Calculated properties

DFT-r2SCAN gives TaNbAsBi (Cm, monoclinic) a density of states within about 0.2 eV of the Fermi level of 0.233 states/eV per atom.

SCAN gives Mn2B (I4/mcm) (+3% uniaxial strain along [100], other dimensions held) a density of states within about 0.2 eV of the Fermi level of 0.795 states/eV per atom.

DFT-r2SCAN predicts that Mo2La2C3 (C2/m, monoclinic) has a density of states within about 0.2 eV of the Fermi level of 0.390 states/eV per atom.

WC predicts that Zn7Pt (Fm-3m, cubic) (+1.5% equibiaxial strain in (110), other strain components zero) has a density of states within about 0.2 eV of the Fermi level of 0.226 states/eV per atom and a mean in-plane stress, positive in tension of 3.933 GPa.

AM05 predicts that In2Cu2NiAuZr2 (P-4m2, tetragonal) has a density of states within about 0.2 eV of the Fermi level of 0.239 states/eV per atom.

optB88-vdW gives Ni3S (C2/m, monoclinic) a density of states within about 0.2 eV of the Fermi level of 0.962 states/eV per atom.

DFT-PBEsol predicts that gamma′-tetracobalt nitride (ε_[001] = -1%, uniaxial) has a density of states within about 0.2 eV of the Fermi level of 1.342 states/eV per atom, a spin polarisation near the Fermi level of -78.27 %, a largest spin moment on one atom of 1.896 μB, a magnetocrystalline anisotropy (positive for an easy axis) of 0.005 meV/atom, a magnetocrystalline anisotropy per volume (positive for an easy axis) of 0.084 MJ/m³ and an orbital moment of the most magnetic element of 0.064 μB. Experiment gives Co4N (Pm-3m) an ordered moment of 1.43 μB (film, for Co, 300 K, XMCD).

PBEsol+SOC predicts that MnPt4Zn (P4/mmm) (remark: not the ground state) has a density of states within about 0.2 eV of the Fermi level of 0.755 states/eV per atom, a largest spin moment on one atom of 3.459 μB and a largest orbital moment on one atom, in size of 0.066 μB.

PBEsol+SOC predicts that Al5RuSc (P4/mmm, tetragonal) has a density of states within about 0.2 eV of the Fermi level of 0.375 states/eV per atom.

vdW-DF3-opt1 gives Pt2TiS2Se4 (P3m1, trigonal) a density of states within about 0.2 eV of the Fermi level of 0.254 states/eV per atom.

SCAN predicts that ScBaGeF (P4/nmm, tetragonal) (lattice fixed to that of BaAlGeF) has a density of states within about 0.2 eV of the Fermi level of 0.367 states/eV per atom.

DFT-r2SCAN predicts that Pd7Ta (I4/mmm, tetragonal) has a density of states within about 0.2 eV of the Fermi level of 0.399 states/eV per atom.

DFT-r2SCAN gives Mn3Mo5 (P4/mmm, tetragonal) (remark: doubtful) a density of states within about 0.2 eV of the Fermi level of 0.998 states/eV per atom, a spin polarisation near the Fermi level of 48.78 % and a largest spin moment on one atom of 3.269 μB.

AM05+SOC gives AlPtCr (P63/mmc, hexagonal) (remark: not the ground state) a density of states within about 0.2 eV of the Fermi level of 0.660 states/eV per atom, a largest spin moment on one atom of 3.010 μB and a largest orbital moment on one atom, in size of 0.028 μB.

DFT (LDA) gives Cu2ZnPbS4 (I-42m) a density of states within about 0.2 eV of the Fermi level of 0.282 states/eV per atom.

TM predicts that γ-Cu3Sn (Fm-3m) (at 8 GPa) has a density of states within about 0.2 eV of the Fermi level of 0.199 states/eV per atom and a mean Fermi velocity of 12.73 10⁵ m/s.

rMGGAC gives Ni4Y2MgSi3 (P-4m2, tetragonal) (under biaxial strain of +1.5% in the (110) plane) (remark: doubtful: the run may have ended in a false, metastable or unconverged electronic or spin state) a density of states within about 0.2 eV of the Fermi level of 0.600 states/eV per atom.

DFT-PBEsol gives Pd2NdGe2 (I4/mmm, tetragonal) a density of states within about 0.2 eV of the Fermi level of 2.111 states/eV per atom, a spin polarisation near the Fermi level of 66.86 % and a largest spin moment on one atom of 3.079 μB.

MVS gives Fe5Pb (Cmmm) a density of states within about 0.2 eV of the Fermi level of 0.715 states/eV per atom, a spin polarisation near the Fermi level of -59.34 % and a largest spin moment on one atom of 2.922 μB.

DFT-HSE06 predicts that Mn5VTa4 (P4/mmm, tetragonal) has a density of states within about 0.2 eV of the Fermi level of 0.182 states/eV per atom, a shear modulus (Hill average) of 153.2 GPa, a Young's modulus (Hill average) of 382.9 GPa, an elastic constant C11 of 529.5 GPa, an elastic constant C12 of 111.5 GPa and an elastic constant C13 of 120.9 GPa.

N12 gives Hf3S4SeTe (P3m1) a density of states within about 0.2 eV of the Fermi level of 0.213 states/eV per atom.

DFT (LDA) predicts that TiAg2N2 (P-3m1, trigonal) has a density of states within about 0.2 eV of the Fermi level of 0.242 states/eV per atom.

DFT (LDA) predicts that SiS2 (P63/mmc) has a density of states within about 0.2 eV of the Fermi level of 0.174 states/eV per atom and an energy relative to the I4/mcm structure of 373.8 meV/atom.

DFT-PBEsol predicts that Cu7Nb (Fm-3m, cubic) (lattice fixed to that of NbCo7) has a density of states within about 0.2 eV of the Fermi level of 0.936 states/eV per atom.